| Crystal | Space group | experiment | Method | Remark | Result |
|---|---|---|---|---|---|
| (1 0 1)-oriented NdP₅ surface | P2₁/m, #11 | - | DFT (r2SCAN) | - | surface energy per unit area 0.80 J/m2 |
| NaAlP | P-3m1 | - | DFT (r2SCAN) | - | volumetric mass density 1.81 g/cm3; energy relative to competing phases 131 meV per atom; crystal binding energy relative to isolated atoms 3.16 eV atom⁻¹; density of states at the Fermi level 0.06 per eV per atom |
| ThB₄ (thorium tetraboride) | P4/mbm, #127 | volume = 10.83 Å³/atom (diffraction) | DFT (r2SCAN) | - | V/N 10.9 A^3/atom |
| SrCa₂P₂ | P3̄m1, #164 | - | DFT (r2SCAN) | - | elastic shear modulus 25 GPa; Young's modulus 63 GPa |
| BaTe₃ (barium tritelluride) | P4̄2₁m, #113 | - | r2SCAN+rVV10 | - | bulk modulus 29 GPa |
| TmMn₂O₅ | Pbam, #55 | - | r2SCAN+U | 4f moments left out | site magnetic moment (max.) 3.27 Bohr magnetons; saturation magnetic polarisation J_s 0.00 T; lowest energy among non-FM spin configurations, referenced to FM -8 meV per magnetic atom |
| (3 1 2)-oriented MnFeSn₄ surface | I422, #97 | - | DFT (r2SCAN) | - | surface energy per unit area 0.80 J/m2 |
| BeZnSi₂P₄ | I4̄, #82 | - | DFT (r2SCAN) | - | E_f -0.42 eV atom⁻¹ |
| NaLaO₂ (sodium lanthanum oxide) | R3̄m, #166 | - | hybrid DFT (HSE06) | - | Young's modulus calculated with HSE06 91 GPa; elastic shear modulus 36 GPa; elastic bulk modulus 70 GPa; θ_Debye 351 K |
| Ca₃PBr₃ | Pm3̄m, #221 | - | AFQMC on the volume (with the RPA's size correction) | - | auxiliary-field QMC bulk modulus B 40.6 GPa; V_AFQMC 28.55 A^3/atom; auxiliary-field quantum Monte Carlo correction to the volume 0.6 % |
| MgCdO₂ | Pna2₁, #33 | - | DFT (r2SCAN) | - | V/N 13.8 A^3/atom |
| Mg₂ZnAs₂ | P3m1, #156 | - | r2SCAN+rVV10 | - | E_f -0.60 eV atom⁻¹ |
| (0 0 1)-oriented Sc₅AlSe₄ surface | I4/m, #87 | - | DFT (r2SCAN) | - | surface energy per unit area 0.59 J/m2 |
| Pb₄Hf₃TeO₁₃ | R3m, #160 | - | DFT (r2SCAN) | - | volumetric mass density 9.22 g/cm3; energy relative to competing phases -11 meV per atom; crystal binding energy relative to isolated atoms 5.68 eV atom⁻¹ |
| LiCu2SbS4 | I-4 | - | r2SCAN+rVV10 | - | bulk modulus 61 GPa |
| CuNi₃O₆ | Cmmm, #65 | - | DFT (r2SCAN) | - | elastic shear modulus 80 GPa; Young's modulus 214 GPa |